DFT results

Task: estimate the PET-OMat-S (machine-learned potential) result for half-Heusler TiPdGe (+1.5% biaxial strain in the (110) plane).
Answer: ΔE vs. the undeformed cell 5.425 meV/atom and average in-plane stress (tensile positive) 3.196 GPa

Task: estimate the r2SCAN result for Fe2CoGe [P4/mmm] (remark: doubtful: the cell and its end members may not have kept one structure).
Answer: energy of mixing ΔE_mix (reference states: Fe3Ge and Co3Ge, both in space group Pm-3m) -29.85 meV/atom

Task: estimate the r2SCAN result for GaS [Pnnm] (+1% uniaxial strain along [100]).
Answer: average volume per atom 22.9 A^3/atom
Experimentally, unstrained GaS (P63/mmc) has a volume of 21.57 Å³/atom (diffraction).

Task: estimate the HSE06 result for ZrNbAl4 [P6/mmm].
Answer: electronic density of states near the Fermi level (within about 0.4 eV) 0.663 states/eV per atom and highest phonon frequency at q = 0 for the cell used in the calculation 399.8 cm-1

Q: What does HSE06+D3 give for HfS2 [No. 166] (-0.5% uniaxial strain along [0001])?
A: The cell parameter a is 3.618 angstrom, the lattice parameter c is 18.32 angstrom, the crystal density is 5.818 g/cm3, the mean nearest-neighbour (NN) spacing is 2.532 angstrom, the shortest bond length from S to its first coordination sphere is 2.532 angstrom and the maximum distance from S to its first-shell neighbors is 2.532 angstrom.
When unstrained HfS2 (P-3m1) is measured, the density is 6.03 g/cm³.

Q: What does PET-OMat-S (machine-learned potential) give for HfZn2Si [No. 123]?
A: The VRH shear modulus G is 52.05 GPa, the Young's modulus E in the Hill approximation is 133.1 GPa, the c11 is 181.8 GPa, the c12 is 88.70 GPa, the c13 is 66.50 GPa and the c33 is 120.9 GPa.

Task: estimate the AM05 result for TiCrNiAl [F-43m] (-1.2% uniaxial strain along [001]).
Answer: average volume per atom 12.7 A^3/atom

Task: estimate the DSH result for Na6Al2As3P [Cm].
Answer: computed energy gap 2.16 eV

Q: What does HSE06 give for SrCuGa [No. 129] (on the lattice of SrRhGa)?
A: The electronic density of states near the Fermi level (within about 0.2 eV) is 0.523 states/eV per atom.

Q: What does HSE06 give for BaSrHf3Se8 [No. 8]?
A: The computed energy gap is 2.11 eV.

Task: estimate the TM result for γ-MoC.
Answer: average volume per atom 10.3 A^3/atom

Q: What does r2SCAN give for MgHg2ZnTe3S [No. 8]?
A: The conduction-band effective mass is 0.09 m_0.

Task: estimate the LAK result for BaMgAl3 [No. 119] (+2% uniaxial strain along [100]).
Answer: average volume per atom 25.5 A^3/atom

Task: estimate the MN12-SX result for Mg2CdZnTe4 [No. 25] (+3.38% shear strain between [010] and [100]).
Answer: computed energy gap 2.32 eV

Task: estimate the HSE06 result for τ-MnAl [No. 123] (-0.8% biaxial strain in the (110) plane) (remark: doubtful; without LO-TO splitting).
Answer: ω_max(Γ) 271 cm-1

Task: estimate the PET-MAD-S 1.6 (machine-learned potential) result for Ag2Au2SnPbO4 [C2] (-1% biaxial strain in the (001) plane).
Answer: average volume per atom 17.1 A^3/atom